Computed values

* PtFeP (P4/nmm, No. 129): HSE06 elastic constant C33 424.4 GPa, elastic constant C44 40.69 GPa, Poisson's ratio (Hill average) 0.354, longitudinal speed of sound in a polycrystal 4.986 km/s, transverse speed of sound in a polycrystal 2.367 km/s, elastic Debye temperature 342.1 K
* ordered K0.5Rb0.5MgBi (P4mm, No. 99): PBEsol elastic constant C33 29.08 GPa, elastic constant C44 9.34 GPa, Poisson's ratio (Hill average) 0.242, longitudinal speed of sound in a polycrystal 2.803 km/s, transverse speed of sound in a polycrystal 1.635 km/s, elastic Debye temperature 166.5 K
* LaMg4 (I4/m, No. 87): PBEsol elastic constant C33 78.55 GPa, elastic constant C44 22.74 GPa, Drude plasma energy (mean over directions) 3.155 eV, Drude plasma energy (in the basal plane) 3.025 eV, Drude plasma energy (along c) 3.400 eV, resistivity times mean free path, ρλ (mean over directions) 21.96 10⁻¹⁶ Ω m²
* LaRuZnB2 (I-4m2): PBEsol elastic constant C33 158.0 GPa, elastic constant C44 60.26 GPa, Drude plasma energy (mean over directions) 4.445 eV, Drude plasma energy (in the basal plane) 4.792 eV, Drude plasma energy (along c) 3.653 eV, resistivity times mean free path, ρλ (mean over directions) 10.42 10⁻¹⁶ Ω m²
* LiNbO3-type magnesium titanate (R3c, No. 161): PBEsol elastic constant C33 265.2 GPa, elastic constant C44 73.32 GPa, Poisson's ratio (Hill average) 0.289, longitudinal speed of sound in a polycrystal 8.487 km/s, transverse speed of sound in a polycrystal 4.626 km/s, elastic Debye temperature 709.2 K [experiment: MgTiO3 (R-3): Debye temperature = 687 K (from elastic constants, from the density and sound velocities measured by Liebermann); MgTiO3 (ilmenite structure, R-3): longitudinal speed of sound = 8.38 km/s (polycrystal), transverse speed of sound = 4.49 km/s (polycrystal)]
* W4Ti (R-3m, No. 166): PBEsol elastic constant C33 409.9 GPa, elastic constant C44 129.9 GPa, Poisson's ratio (Hill average) 0.316, longitudinal speed of sound in a polycrystal 5.079 km/s, transverse speed of sound in a polycrystal 2.633 km/s, elastic Debye temperature 351.4 K
* WRb3O3F3 (R3, No. 146): optB88-vdW elastic constant C33 43.23 GPa, elastic constant C44 13.09 GPa, Poisson's ratio (Hill average) 0.373, longitudinal speed of sound in a polycrystal 3.310 km/s, transverse speed of sound in a polycrystal 1.489 km/s, elastic Debye temperature 187.4 K
* IrAgK2H6 (P-3m1, No. 164): PBEsol0+SOC elastic constant C33 142.7 GPa, elastic constant C44 3.43 GPa, Poisson's ratio (Hill average) 0.282
* In3CdBa (I-4m2, No. 119): r2SCAN elastic constant C33 74.50 GPa, elastic constant C44 21.95 GPa, Poisson's ratio (Hill average) 0.276, longitudinal speed of sound in a polycrystal 3.229 km/s, transverse speed of sound in a polycrystal 1.796 km/s, elastic Debye temperature 192.8 K
* Rh3ZrY2 (P-3m1, No. 164): PBEsol elastic constant C33 171.4 GPa, elastic constant C44 34.01 GPa, Drude plasma energy (mean over directions) 4.673 eV, Drude plasma energy (in the basal plane) 4.734 eV, Drude plasma energy (along c) 4.550 eV, resistivity times mean free path, ρλ (mean over directions) 12.36 10⁻¹⁶ Ω m²
* TaCaO3 (P4/mbm, No. 127): N12 elastic constant C33 453.7 GPa, elastic constant C44 54.21 GPa, highest zone-centre vibration of the computed cell 688.6 cm⁻¹, Poisson's ratio (Hill average) 0.306, longitudinal speed of sound in a polycrystal 6.251 km/s, transverse speed of sound in a polycrystal 3.305 km/s
* Ge3Si2C (I-4m2, No. 119): PBEsol elastic constant C33 171.4 GPa, elastic constant C44 77.54 GPa, Poisson's ratio (Hill average) 0.234, Vickers hardness (empirical estimate) 9.595 GPa, longitudinal speed of sound in a polycrystal 6.430 km/s, transverse speed of sound in a polycrystal 3.789 km/s
* Ni2LaMgAs2 (P-3m1, No. 164): PBEsol elastic constant C33 149.5 GPa, elastic constant C44 56.99 GPa, Poisson's ratio (Hill average) 0.285, longitudinal speed of sound in a polycrystal 5.160 km/s, transverse speed of sound in a polycrystal 2.831 km/s, elastic Debye temperature 366.3 K
* AlZr3C2N2 (P3m1, No. 156): PBEsol elastic constant C33 436.8 GPa, elastic constant C44 123.1 GPa, Poisson's ratio (Hill average) 0.356
* Ag2Si (R-3m): PBEsol elastic constant C33 175.6 GPa, elastic constant C44 24.95 GPa, Drude plasma energy (mean over directions) 5.651 eV, Drude plasma energy (in the basal plane) 6.065 eV, Drude plasma energy (along c) 4.714 eV, resistivity times mean free path, ρλ (mean over directions) 14.78 10⁻¹⁶ Ω m²
* Sr2CaS3 (P-3m1): PBEsol elastic constant C33 93.92 GPa, elastic constant C44 45.14 GPa, Poisson's ratio (Hill average) 0.232, longitudinal speed of sound in a polycrystal 5.520 km/s, transverse speed of sound in a polycrystal 3.261 km/s, elastic Debye temperature 366.7 K